With GGA-PBE, we obtain for TiVO4 (space group I-4m2) ((001)-plane biaxial strain: +2.4%) an a-axis lattice constant of 3.862 Å, a lattice parameter c of 9.257 Å, a volumetric mass density of 3.916 g/cm3, an average nearest-neighbour interatomic distance of 1.946 Å, a distance from oxygen to the closest atom in its first coordination shell of 1.931 Å and a maximum distance from O to its first-shell neighbors of 1.994 Å.
Calculations on WMo7N8 (space group Cm) (external pressure of 6 GPa) with r²SCAN yield an average DOS within approximately ±0.4 eV of the Fermi level of 0.375 states/eV per atom.
With rev-vdW-DF2, we obtain for AlTiGeN (space group P-6m2) ((0001)-plane biaxial strain: -3%) (remark: doubtful: the k-mesh, or the interpolation on it, may be too coarse) an average DOS within approximately ±0.2 eV of the Fermi level of 0.326 states/eV per atom.
Calculations on hcp Mg (space group P63/mmc) ((10-10)-plane biaxial strain: +3%) with PET-OMAD-S (machine-learned potential) yield a frequency of the lowest Γ-point optical mode (negative values denote imaginary frequencies) of 119.6 cm-1.
With GGA-PBEsol, we obtain for HfZrN2 (space group P4mm) ((001)-plane biaxial strain: +2%) an a-axis lattice constant of 3.256 Å, a lattice parameter c of 13.50 Å, a volumetric mass density of 10.36 g/cm3, an average nearest-neighbour interatomic distance of 2.238 Å, a distance from zirconium to the closest atom in its first coordination shell of 2.268 Å and a maximum distance from Zr to its first-shell neighbors of 2.303 Å.
Calculations on an ultrathin sheet of BSb with revPBE+D3(BJ) yield a calculated band-gap energy of 0.36 eV.
With MACE-MPA-0 (machine-learned potential), we obtain for GeS (space group Fm-3m) (remark: doubtful: it includes the strain energy of another functional's geometry) a total energy with respect to the Pnma structure of 63.30 meV per atom.
Calculations on monoclinic WO3 (space group P21/c) ((001)-plane biaxial strain: +3%) with GGA-PBE (remark: doubtful) yield a conduction-band effective mass of 0.38 m₀. In the lab, unstrained WO3 (P21/c) shows an electron mass of 0.9 m_e (298 K, approximate value).
With GFN1-xTB (tight binding), we obtain for GeSi7 (space group Amm2) (at 1.5 GPa) a calculated band-gap energy of 0.23 eV.
Calculations on W3Mo5N8 (space group P-3m1) (uniaxial strain ε = -1% along [1-100]) with GGA-PBEsol yield an average DOS within approximately ±0.4 eV of the Fermi level of 0.374 states/eV per atom, a strain energy per atom of 1.881 meV per atom and an axial stress under uniaxial loading (tensile positive) of -5.770 GPa.
With PBEsol+U, we obtain for FeScO3 (space group R32) a largest single-site spin moment (m_max) of 4.218 Bohr magnetons. In experiments on FeScO3 (R3c), the ordered moment is 3.71 μB (for Fe, 5 K, neutron powder diffraction).
Calculations on MgZn2Se3 (space group Imm2) (uniaxial strain ε = +3% along [001]) with PET-OMat-S (machine-learned potential) yield a cell volume per atom of 24.9 Å^3/atom.
Calculations on AlBNP (space group P-6m2) ((0001)-plane biaxial strain: -0.75%) with HSE06@PBE yield a calculated band-gap energy of 1.17 eV.
With GGA-PBE, we obtain for AgCuCl2 (space group R-3m) (remark: doubtful: it includes the strain energy of another functional's geometry) an E_form of -0.32 eV atom⁻¹.
Calculations on SnPbGe2 (space group Pmm2) (+1.6% uniaxial strain along [001]) with GGA-PBE yield an average DOS within approximately ±0.2 eV of the Fermi level of 0.214 states/eV per atom, a mean magnitude of the group velocity on the Fermi surface of 5.621 10⁵ m/s, a strain energy per atom of 0.861 meV per atom and an axial stress under uniaxial loading (tensile positive) of 0.595 GPa.
Calculations on Hf3ZrSe8 (space group Pmm2) with SevenNet-0 (machine-learned potential) yield a frequency of the lowest Γ-point optical mode (negative values denote imaginary frequencies) of 50.54 cm-1.
Calculations on WMoS2Se2 (space group P-6m2) ((0001)-plane biaxial strain: -0.5%) with r2SCAN+D3(BJ)-ATM yield a cell volume per atom of 19.3 Å^3/atom.
Calculations on Ti3Mn3InSb (space group Amm2) with optB88-vdW (remark: doubtful) yield an average DOS within approximately ±0.2 eV of the Fermi level of 0.890 states/eV per atom, a spin polarization near the Fermi level of -14.56 % and a largest single-site spin moment (m_max) of 2.328 Bohr magnetons.
With GGA-PBEsol, we obtain for TaNbO5 (space group Pmm2) ([010], [100] shear strain component = +5.4%) an average nearest-neighbour interatomic distance of 1.883 Å, a distance from tantalum to the closest atom in its first coordination shell of 1.869 Å and a maximum distance from Ta to its first-shell neighbors of 2.183 Å.
With GGA-PBE, we obtain for Li2In3Sn2Pb (space group Pmmm) ((001) biaxial strain, ε_∥ = +1.5%, ε_⊥ = 0) a density of states at the Fermi level of 0.477 states/eV per atom and an average of the two in-plane principal stresses (tension taken as positive) of 1.107 GPa.
With GGA-PBE, we obtain for YHF (space group F-43m) an average DOS within approximately ±0.2 eV of the Fermi level of 0.426 states/eV per atom, a mean magnitude of the group velocity on the Fermi surface of 4.275 10⁵ m/s, a Hill-averaged shear modulus G_H of 35.88 GPa, a Hill Young's modulus E_H of 94.88 GPa, an elastic tensor component C11 of 123.2 GPa and an elastic tensor component C12 of 71.81 GPa.
With PBEsol+D3(BJ), we obtain for InAlN2 (space group I-42d) a cell volume per atom of 12.5 Å^3/atom.
With GGA-PBEsol, we obtain for PbAl2TiO6 (space group I-42m) (external pressure of 20 GPa) a directionally averaged hole effective mass (harmonic mean) of 0.713 m₀.
With GGA-PBE, we obtain for Fe2Pt3Ni3 (space group Cmmm) an a-axis lattice constant of 7.587 Å, a b of 7.608 Å, a lattice parameter c of 3.644 Å, a volumetric mass density of 13.78 g/cm3, an average nearest-neighbour interatomic distance of 2.600 Å and a distance from platinum to the closest atom in its first coordination shell of 2.631 Å.